Calculated properties

Within r2SCAN, the (001) surface plane of Nb6Ni16Ge3As4 (I4/mmm) (spin polarization neglected) is found to have a specific surface energy of 1.71 J/m².

MoRu (P-3m1) was studied in r2SCAN, where its ρ_calc equals 11.17 g cm⁻³, its E_coh equals 5.82 eV atom⁻¹ and its total DOS at the Fermi energy equals 0.894 per eV per atom.

Zn11SnTe8Se4 (P1) was studied in r²SCAN+rVV10, where its formation energy per atom equals -0.56 eV atom⁻¹.

Ca4LaCu4O8Cl2 (I4/mmm) was studied in r²SCAN+rVV10, where its maximum on-site magnetic moment equals 0.38 μ_B, its saturation magnetization equals 0.00 T, its unsigned degree of spin polarisation at EF equals 0.00 % and its ferromagnetic stabilization energy relative to the lowest competing magnetic order equals -33 meV per magnetic atom.

Within r²SCAN+U, TlNi2GeO3(AsO4) (R-3) is found to have a bulk modulus of 72 GPa.

Within r2SCAN, Ni2CoO6 (Pnnm) is found to have a maximum on-site magnetic moment of 0.64 μ_B, a saturation magnetization of 0.15 T, an unsigned degree of spin polarisation at EF of 94 % and a ferromagnetic stabilization energy relative to the lowest competing magnetic order of 13 meV per magnetic atom.

YCu2Al3 (P6/mmm) (elements: metals) was studied in r2SCAN, where its lowest antisite pair formation energy equals 0.66 eV.

ZnBe2Te3 (Cc) was studied in r²SCAN+rVV10, where its ρ_calc equals 5.34 g cm⁻³, its E_hull (compound itself excluded from the hull) equals 9 meV/atom and its E_coh equals 3.30 eV atom⁻¹.

Within B3LYP, Sr15Cu32MgO32 (P-4m2) is found to have a formation energy per atom of -1.60 eV atom⁻¹.

The (001) surface plane of ZrSi (Pnma) was studied in r2SCAN, where its specific surface energy equals 1.94 J/m².

Within r²SCAN+rVV10, Ca3CdSe4 (I4/mmm) is found to have a net magnetization of 0.00 μB per atom.

Within r2SCAN, CoRuAu (P3m1) is found to have a ρ_calc of 13.88 g cm⁻³, an E_hull (compound itself excluded from the hull) of 200 meV/atom, an E_coh of 4.61 eV atom⁻¹ and a total DOS at the Fermi energy of 0.84 per eV per atom.

Within r2SCAN, the (101) surface plane of MnIrB (Cmcm) is found to have a specific surface energy of 2.02 J/m².

Al3SbTe3 (Pna2_1) was studied in HSE06, where its theoretical smallest direct band-gap energy Eg,dir equals 2.14 eV and its theoretical Eg^SOC equals 1.78 eV.

Within r²SCAN+rVV10, cinnabar HgTe is found to have a shear modulus μ of 14 GPa and an E of 36 GPa. When HgTe (F-43m) is measured, the shear modulus is 14.7 GPa and the Young's modulus is 39.4 GPa (290 K, Hill average from single-crystal stiffnesses).

Within r2SCAN, Mn2Fe3Ge3 (P63/mmc) is found to have a formation energy per atom of -0.06 eV atom⁻¹.